Computed values

MnNiSe2 in P-4m2
functional: rVV10
heat of formation: -0.26 eV per atom

Sc2LaAl9 in R-3m
functional: HSE06 hybrid DFT
electronic DOS in a window of about ±0.4 eV centered on the Fermi energy: 0.419 states/eV per atom

Ce2N2Te in No. 164
functional: PET-OMat-S (machine-learned potential)
remark: without LO-TO splitting
ω_max(Γ): 439 cm-1

Pt3Al in No. 221, -0.8% biaxial strain in the (110) plane
functional: HSE06 hybrid DFT
electronic DOS in a window of about ±0.2 eV centered on the Fermi energy: 0.548 states/eV per atom
average band velocity magnitude at E_F: 4.600 10⁵ m/s
elastic strain energy: 2.280 meV atom⁻¹
mean biaxial stress (tension positive): -3.295 GPa

SrSiAsP in No. 24
functional: HSE06 hybrid DFT
heat of formation: -0.73 eV per atom

LaNi2Ga2 in I4/mmm
functional: MACE-MPA-0 (machine-learned potential)
atomic volume: 18.1 Å^3/atom

Ti3Pt4 in No. 139
functional: GAM
lowest Γ-point phonon frequency excluding acoustic modes (imaginary reported as negative): 69.92 cm-1

B3Sb2P in Cmc21
functional: DFT (PBEsol)
remark: doubtful
ε(0): 11.7

Ga3Al3P5As in No. 156
functional: r2SCAN meta-GGA
calculated minimum direct band gap: 1.848 eV

PbGe3Si in No. 44, +1.5% uniaxial strain along [010]
functional: HSE06 hybrid DFT
atomic volume: 25.6 Å^3/atom

ordered Zn0.5Hg0.5BiAs in No. 6
functional: PET-OMat-S (machine-learned potential)
lowest Γ-point phonon frequency excluding acoustic modes (imaginary reported as negative): 24.66 cm-1

ordered In0.25Al0.75Sb in No. 38
functional: DFT (PBEsol)
lowest Γ-point phonon frequency excluding acoustic modes (imaginary reported as negative): 34.51 cm-1
κ_l,avg (300 K): 15.91 W m-1 K-1
average lattice thermal conductivity of the isotopically pure crystal at room temperature: 16.07 W m-1 K-1

BaAu2AgZn2 in No. 164
functional: MACE-MPA-0 (machine-learned potential)
elastic modulus C44: 18.75 GPa
Poisson's ratio (Hill): 0.320
isotropic aggregate V_P: 2.859 km/s
v_t (polycrystal): 1.471 km/s
Debye temperature Θ_D from the average sound velocity: 172.6 K

AgPbTeF in No. 129, at 6 GPa
functional: r²SCANh
calculated E_gap: 1.46 eV

LaYGaSi in No. 38
functional: HSE06 hybrid DFT
v_t (polycrystal): 3.002 km/s
Debye temperature Θ_D from the average sound velocity: 338.4 K

ordered Mg0.5Zn0.5O in No. 59, +3% biaxial strain in the (100) plane, other dimensions held
functional: MN12-SX
calculated E_gap: 3.98 eV
experiment: Mg0.5Zn0.5O (alloy, P63mc): band gap = 4.5 eV (film)